First-principles data

crystal & symmetry & case & functional & remark & valence band maximum below the vacuum level [eV] & observed \\
\hline
Al2CTe & - & (11-20) film, about 7 Å thick (on the ordered crystal's own axes), with Se for the outermost Te & DFT-LDA & - & 5.00 & - \\
CrBr3 & R-3 & sheet, 1 layer & rev-vdW-DF2 & - & 6.38 & - \\
BiTeCl & P63mc, No. 186 & ultrathin sheet, thickness 1 layer & HSEsol & doubtful & 7.41 & - \\
BN & F-43m & (110) surface, 9.0 Å film & DFT (PBE) & - & 6.65 & - \\
TiCdCu2S4 & I-42m, No. 121 & (1 0 0) surface, film 5.4 angstroms in thickness & DFT (PBE) & - & 5.94 & - \\
Ga2AlIn3S3Se3 & Cm, No. 8 & ultrathin sheet, 2L & PBE0@PBE & doubtful & 6.00 & - \\
InGa4P5 & Cm & (010) surface, 7.8 Å film & optB88-vdW & - & 5.55 & - \\
GeTiO3 & R-3 & sheet, 1 layer & DFT-LDA & - & 5.80 & - \\
beta-InSe & - & ultrathin sheet, thickness 1 layer & PBE+D3(BJ) & - & 6.00 & - \\
ferroelectric orthorhombic HfO2 & - & (1 0 0) surface, film 10.5 angstroms in thickness & HSE06@PBE & - & 8.29 & - \\
Ga3Te2Se & Cm & sheet, 1 layer & PBE+D3(BJ) & - & 5.10 & - \\
LiBC5 & Amm2 & (010) surface, 11.5 Å film & DFT (PBE) & - & 5.22 & - \\
AlGaInAs3 & Imm2, No. 44 & (0 1 0) surface, film 8.3 angstroms in thickness & DFT (PBE) & - & 5.01 & - \\
chalcopyrite InCuS2 & I-42d, No. 122 & (1 1 0) surface, film 5.8 angstroms in thickness & DFT-LDA & - & 5.29 & InCuS2 (I-42d): ionisation energy 5.05 eV \\
CsI & - & thin (110)-oriented layer, ≈11-Å-thick layer & HSEsol & - & 5.92 & - \\
InGaSe2 & P-3m1 & sheet, 3 layers & HSE06@PBE & doubtful & 5.87 & - \\
AlInCdS4 & - & neutral S vacancy (next to 3 Cd and 1 In) in a sheet, simulation box of 28 atoms & r2SCAN+D4 & doubtful & 5.13 & - \\
InGaAl2O6 & P-3m1 & (10-10) surface, 11.0 Å film & DFT (PBE) & - & 5.88 & - \\
Tl2CdGeTe4 & I-42m & (100) surface, 8.3 Å film & PW91 & - & 5.24 & - \\
Al2TeSe & R3m, No. 160 & ultrathin sheet, thickness 1 layer & PBE+D3(BJ) & doubtful & 5.18 & - \\
chalcopyrite InLiTe2 & - & (1 1 0) surface, film 6.9 angstroms in thickness & DFT (PBE) & - & 5.48 & - \\
Al6P4SbAs & Cm, No. 8 & (0 1 0) surface, film 17.9 angstroms in thickness & HSE06@PBE & - & 5.46 & - \\
Si5C2Ge3 & I-4m2, No. 119 & (1 0 0) surface, film 3.6 angstroms in thickness & DFT (PBE) & - & 4.44 & - \\
body-centered tetragonal ZnO & - & (1 0 0) surface, film 11.1 angstroms in thickness & DFT-LDA & - & 5.95 & ZnO (P63mc): ionisation energy 7.7 eV (hole-blocking layer, quoted as HOMO level) \\
ZrO2 & Pca21 & (100) surface, 10.5 Å film & PW91 & - & 7.21 & - \\
Al2GaInN4 & I-4, No. 82 & (1 0 0) surface, film 6.8 angstroms in thickness & DFT (r2SCAN) & - & 5.05 & - \\
SiO2 & Pna21, No. 33 & (0 1 0) surface, film 10.6 angstroms in thickness & HSE06@PBE & - & 9.39 & SiO2 (amorphous): ionisation energy 9.4 eV \\
Na4SnS4 & P-421c & (001) surface, 6.9 Å film & DFT (r2SCAN) & - & 6.20 & - \\
hexagonal diamond Si & P63/mmc, No. 194 & (0001) surface, hydrogen-terminated film, 9.5 Å thick & HSE06@PBE & - & 4.96 & - \\
perovskite MgGeO3 & - & (0 0 1) surface, film 5.0 angstroms in thickness & DFT (r2SCAN) & - & 6.45 & - \\
Zn4MgO5 & C2/m, No. 12 & (1 0 0) surface, film 4.3 angstroms in thickness & r2SCAN+D4 & - & 5.03 & - \\
Ge2SSe & P21/m, No. 11 & ultrathin sheet, 3L & HSE06@PBE & - & 4.91 & Ge2SSe (alloy, Pnma): ionisation energy 5.6 eV (XPS) \\